Compound & Symmetry & System & Method & Volume per atom [A^3/atom] & experimental value \\
\hline
Ba$_2$HfS$_4$ (barium hafnium sulfide) & I4/mmm, #139 & - & r2SCAN+rVV10 & 27.2 & - \\
Rb$_2$GeF$_6$ (rubidium hexafluorogermanate) & P$\bar{3}$m1, #164 & - & DFT (r2SCAN) & 15.6 & volume = 15.61 Å³/atom (diffraction) \\
Au3Cd3Ga & R-3c & no spin & DFT (r2SCAN) & 19.8 & - \\
intermetallic Gd$_3$Mg$_8$Bi$_8$ & R$\bar{3}$m, #166 & - & r2SCAN+rVV10 & 28.9 & - \\
Sr$_3$N$_2$Te & P2$_1$/c, #14 & - & DFT (r2SCAN) & 24.9 & - \\
CuSnF$_6$ (copper tin fluoride) & P$\bar{1}$, #2 & - & DFT-PBE & 14.7 & volume = 13.44 Å³/atom (diffraction) \\
Cs$_6$InAs$_3$ (cesium indium arsenide) & P2$_1$/m, #11 & - & DFT-PBE & 42.7 & volume = 39.83 Å³/atom (diffraction) \\
MoO$_3$ (molybdic anhydride) & P6$_3$/m, #176 & - & r2SCAN+rVV10 & 15.0 & MoO3 (Pnma): volume = 12.69 Å³/atom (diffraction) \\
NaBeAs (sodium beryllium arsenide) & P4/nmm, #129 & - & DFT (r2SCAN) & 17.2 & NaBeAs (P63/mmc): volume = 18.85 Å³/atom (diffraction) \\
Er11Au3 & P21/m & - & DFT (r2SCAN) & 27.2 & - \\
Ca$_2$ReN$_3$ (calcium rhenium nitride) & Cmc2$_1$, #36 & - & DFT-PBE & 16.0 & - \\
K$_2$CuXeO$_6$ & C2/m, #12 & - & DFT (r2SCAN) & 19.0 & - \\
HoSeF & P4/nmm, #129 & - & DFT (r2SCAN) & 17.4 & - \\
RbScO$_2$ (rubidium scandium oxide) & P6$_3$/mmc, #194 & spin-unpolarized & DFT (r2SCAN) & 14.6 & RbScO2 (P63/mmc): volume = 14.63 Å³/atom (diffraction) \\
Y2Cu2O5 & Pna21 & - & DFT (r2SCAN) & 13.1 & volume = 13.05 Å³/atom (diffraction) \\
Zr$_8$Mo$_4$O$_{15}$(O$_2$)(PO$_4$)$_8$ & P1, #1 & - & r2SCAN+U & 15.6 & - \\
CoAlSi & P4/nmm & - & DFT (r2SCAN) & 13.6 & - \\
intermetallic Dy$_4$Ir$_7$Sn$_6$ & R$\bar{3}$m, #166 & - & DFT (r2SCAN) & 20.6 & - \\
AlOsO$_4$ (aluminum osmium oxide) & P2/c, #13 & - & DFT (r2SCAN) & 9.7 & - \\
PbV$_2$O$_6$ (lead(II) metavanadate) & C2/m, #12 & - & r2SCAN+rVV10 & 13.7 & - \\
NdCrO4 & I41/amd & - & DFT-PBE & 14.7 & volume = 13.99 Å³/atom (diffraction) \\
Ca$_4$Co$_3$O$_9$ (calcium cobalt oxide) & P1, #1 & - & r2SCAN+U & 11.3 & - \\
Na$_3$NiO$_4$ (sodium nickel oxide) & Pmn2$_1$, #31 & - & DFT (r2SCAN) & 14.9 & - \\
Mn$_3$B (manganese boride) & Cmcm, #63 & - & DFT (r2SCAN) & 10.8 & - \\